First-principles data

We ran HSE06 hybrid DFT on In₂Ir (C2/m) (+1.5% biaxial strain parallel to (001)) and found that its N(E) within ~0.2 eV of EF is 0.341 states/eV per atom, its ΔE vs. the undeformed cell is 4.296 meV per atom and its half-trace of the in-plane stress tensor (compression negative) is 2.170 GPa.
When SnPd₂La₂ (Immm) is calculated with r2SCAN meta-GGA, the bulk resistivity at room temperature is 49.0 μΩ cm.
We ran MS-B86bl on BiIn₆Ba₂Sb (Amm2) and found that its N(E) within ~0.4 eV of EF is 0.435 states/eV per atom.
We ran r2SCAN meta-GGA on NbTi₂ZrN₄ (P4/mmm) and found that its V/N is 10.6 Å^3/atom.
When Nb₂Se₅ (Fdd2) is calculated with r2SCAN meta-GGA (remark: doubtful: this method may have relaxed the cell to another structure than the given one), the V/N is 35.6 Å^3/atom.
We ran HSE06 hybrid DFT on CuHf₂As₄ (P-4m2) (remark: doubtful: it includes the strain energy of another functional's geometry) and found that its formation energy per atom is -0.72 eV/atom.
We ran GGA-PBEsol on Al₃PdRh₂Zr₃ (P-62m) and found that its V/N is 17.0 Å^3/atom.
When pyrochlore Ti₂Lu₂O₇ (at p = 3 GPa) is calculated with HSE06 hybrid DFT, the theoretical electronic band gap is 4.33 eV.
We ran HSE06 hybrid DFT on Ba₂SeF₂ (I4/mmm) and found that its average electron effective mass is 0.82 m_0.
We ran DD-r²SCANH on TaKN₂ (I-42d) and found that its theoretical electronic band gap is 4.17 eV. As measured, TaKN2 (Pbca) has a band gap of 2.5 eV (powder, diffuse reflectance).
When CuCd₃ (Pmm2) is calculated with GGA-PBEsol (remark: without LO-TO splitting), the highest optical phonon frequency at Γ is 174 cm-1.
We ran PET-MAD-S 1.6 (machine-learned potential) on FeB₂ (P6₃/mmc) and found that its softest optical mode frequency at q = 0 (negative if unstable) is 272.5 cm-1.
When CuPd₂Pt (Cmmm) is calculated with PET-OMat-S (machine-learned potential), the softest optical mode frequency at q = 0 (negative if unstable) is 73.58 cm-1.
We ran GFN1-xTB (tight binding) on ZrMoS4 (Pmmn) (+3.6% uniaxial strain along [100]) (remark: doubtful: it relaxed to a cell whose proportions differ from the given one's by over 8%) and found that its V/N is 19.8 Å^3/atom.
We ran HSE06 hybrid DFT on BiNbHf₂ (P4/mmm) (remark: without LO-TO splitting) and found that its highest optical phonon frequency at Γ is 200 cm-1.
When Zn₃HgSTe₃ (P3m1) (+2.4% biaxial strain parallel to (10-10)) is calculated with MACE-MPA-0 (machine-learned potential) (remark: without LO-TO splitting), the highest optical phonon frequency at Γ is 259 cm-1.
We ran PET-OMat-S (machine-learned potential) on Zn₆S₃Se₂Te (R3m) and found that its polycrystalline shear modulus in the Voigt-Reuss-Hill approximation is 28.20 GPa, its VRH Young's modulus is 72.77 GPa, its elastic constant C11 is 97.78 GPa, its elastic constant C12 is 40.24 GPa, its elastic constant C13 is 32.65 GPa and its elastic constant C33 is 113.8 GPa.
When LaK₂CsI₆ (R3) is calculated with GGA-PBEsol, the polycrystalline shear modulus in the Voigt-Reuss-Hill approximation is 2.29 GPa, the VRH Young's modulus is 6.25 GPa, the elastic constant C11 is 11.69 GPa, the elastic constant C12 is 8.18 GPa, the elastic constant C13 is 5.88 GPa and the elastic constant C33 is 8.96 GPa.
When NbKS₂ (P-6m2) is calculated with GGA-PBEsol, the V/N is 19.5 Å^3/atom. Experiment gives NbKS2 (P63/mmc) a volume of 19.65 Å³/atom (diffraction).
When CuRhMo₂ (Pmmm) is calculated with GGA-PBEsol, the isotropic Poisson ratio (VRH) is 0.315, the vL (polycrystal) is 6.161 km s⁻¹, the shear sound speed (polycrystalline) is 3.199 km s⁻¹ and the θD from the mean sound velocity is 444.4 K.
We ran TASK on SnAgI₃ (P1) and found that its theoretical electronic band gap is 1.93 eV.
We ran r2SCAN meta-GGA on In₅N₂PAs₂ (R3m) (+2.4% (0001) biaxial strain, out-of-plane dimension fixed) and found that its N(E) within ~0.2 eV of EF is 0.078 states/eV per atom, its ΔE vs. the undeformed cell is 12.71 meV per atom and its half-trace of the in-plane stress tensor (compression negative) is 3.590 GPa.
We ran GGA-PBEsol on Ba4CaSe5 (R-3m) and found that its formation energy per atom is -2.05 eV/atom.
We ran DFT-LDA on Ni2SnO4 (Fd-3m) (remark: not the ground state) and found that its largest on-site spin moment is 1.536 μ_B.
We ran GGA-PBEsol on YO₂ (C2/m) (remark: without LO-TO splitting) and found that its highest optical phonon frequency at Γ is 887 cm-1.
When ZnKRbO₂ (I4mm) is calculated with AK13 (remark: doubtful), the directionally averaged hole effective mass (harmonic mean) is 3.213 m_0.
We ran GGA-PBEsol on In₂CdSe₂Te₂ (C2) and found that its formation energy per atom is -0.42 eV/atom.
When YAsO₃ (R3m) is calculated with HSE06 hybrid DFT, the average electron effective mass is 0.85 m_0.
When SnAuAgPd₃ (Pm) is calculated with MACE-MPA-0 (machine-learned potential), the highest zone-center phonon frequency of the computed cell is 171.2 cm-1 and the mixing energy relative to Pd₃Ag₂Sn and Pd₃Au₂Sn in the Cmmm structure is -5.658 meV per atom.
When ScKS₂ (P-3m1) is calculated with GGA-PBEsol, the bulk modulus B0 is 52 GPa.
When Sn₃SSe₂Te₃ (P3m1) is calculated with r²SCAN+rVV10 (remark: doubtful: it relaxed to a cell whose proportions differ from the given one's by over 8%), the elastic constant C33 is 26.88 GPa, the elastic constant C44 is 8.29 GPa and the isotropic Poisson ratio (VRH) is 0.294.
When FrBr₂ (C2/m) is calculated with GGA-PBEsol, the directionally averaged hole effective mass (harmonic mean) is 0.909 m_0, the polycrystalline shear modulus in the Voigt-Reuss-Hill approximation is 4.32 GPa, the VRH Young's modulus is 10.90 GPa, the isotropic Poisson ratio (VRH) is 0.262 and the vL (polycrystal) is 1.682 km s⁻¹.